DFT results

PBEsol gives Au2SnSe3 (space group Imm2) a formation energy of -0.07 eV atom⁻¹.

LDA gives GaInTe2 (space group P-6m2, no. 187) a formation energy of -0.29 eV atom⁻¹.

PET-MAD-S 1.6 (machine-learned potential) gives Ga2InPSb2 (space group I-4m2, no. 119) a formation energy of -0.23 eV atom⁻¹.

RPBE gives InCuCo2 (space group P3m1, no. 156) (remark: doubtful: it includes the strain energy of another functional's geometry) a formation energy of 0.36 eV atom⁻¹.

LDA predicts that NbTi2N2 (space group R3m, no. 160) (remark: doubtful: it includes the strain energy of another functional's geometry) has a formation energy of -1.67 eV atom⁻¹.

PET-MAD-S 1.6 (machine-learned potential) gives NbHfC2 (space group P4/mmm, no. 123) a formation energy of -0.91 eV atom⁻¹.

PBEsol predicts that kesterite Cu2ZnSnSe4 (space group I-4) has a formation energy of -0.37 eV atom⁻¹. Experiment gives it a formation enthalpy of -392 kJ/mol (calorimetry of direct synthesis from the elements).

PBEsol predicts that Sn4Ge3Si3 (space group Imm2, no. 44) has a formation energy of 0.11 eV atom⁻¹.

MACE-MPA-0 (machine-learned potential) gives NbWCN (space group P3m1) a formation energy of -0.41 eV atom⁻¹.

rev-vdW-DF2 predicts that Sn4C3Ge (space group P3m1, no. 156) has a formation energy of 0.75 eV atom⁻¹.

r2SCAN predicts that ReMoWS9 (space group P3m1) has a formation energy of 0.00 eV atom⁻¹.

PBE+U predicts that CoRbCsF4 (space group Pnma, no. 62) has a formation energy of -2.71 eV atom⁻¹.